First-principles data

La2ScN3 [P1] / r²SCAN / calculated smallest direct band-gap energy Eg,dir 1.02 eV
Cu2Fe2S5W [P1, #1] / r2SCAN+rVV10 / calculated smallest direct band-gap energy Eg,dir 0.21 eV
AuCs [P213, #198] / HSE / calculated smallest direct band-gap energy Eg,dir 2.62 eV / calculated band gap with SOC 2.51 eV; vs lab value: AuCs (Pm-3m): optical gap = 2.6 eV (optical absorption)
CrGeTe3 [Fdd2, #43] / HSE / calculated smallest direct band-gap energy Eg,dir 0.53 eV
BaPt2O5 [P-3m1] / r²SCAN / calculated smallest direct band-gap energy Eg,dir 1.53 eV
MoNPSe3 [P1, #1] / r2SCAN+rVV10 / calculated smallest direct band-gap energy Eg,dir 0.78 eV
CeMoO3 [Pnma, #62] / r2SCAN+U / calculated smallest direct band-gap energy Eg,dir 1.72 eV
F4Ga2Te [P21/c, #14] / r²SCAN / calculated smallest direct band-gap energy Eg,dir 2.00 eV
BiK18P5 [Cm, #8] / HSE / calculated smallest direct band-gap energy Eg,dir 0.87 eV
F8TaY [P21, #4] / HSE06+D3 / calculated smallest direct band-gap energy Eg,dir 8.24 eV / ρ_calc 4.09 g/cm^3
B24Si5 [P1, #1] / r2SCAN+rVV10 / calculated smallest direct band-gap energy Eg,dir 0.83 eV
K8O9Pb2 [P1, #1] / HSE / calculated smallest direct band-gap energy Eg,dir 2.66 eV / calculated band gap with SOC 2.68 eV
SrSnO2 [Pca21] / r²SCAN / calculated smallest direct band-gap energy Eg,dir 2.26 eV
CaSn3Te4 [Pm-3m, #221] / r2SCAN+rVV10 / calculated smallest direct band-gap energy Eg,dir 0.20 eV
Sr2CuTaO6 [Fm-3m] / HSE / calculated smallest direct band-gap energy Eg,dir 2.54 eV
FeMoO4 [I41md, #109] / HSE / calculated smallest direct band-gap energy Eg,dir 1.61 eV / ρ_calc 5.53 g/cm^3 / energy above the lowest-energy combination of other phases 91 meV per atom; vs lab value: FeMoO4 (β (MnMoO4 type, monoclinic), C2/m): density = 4.368 g/cm³ (X-ray density)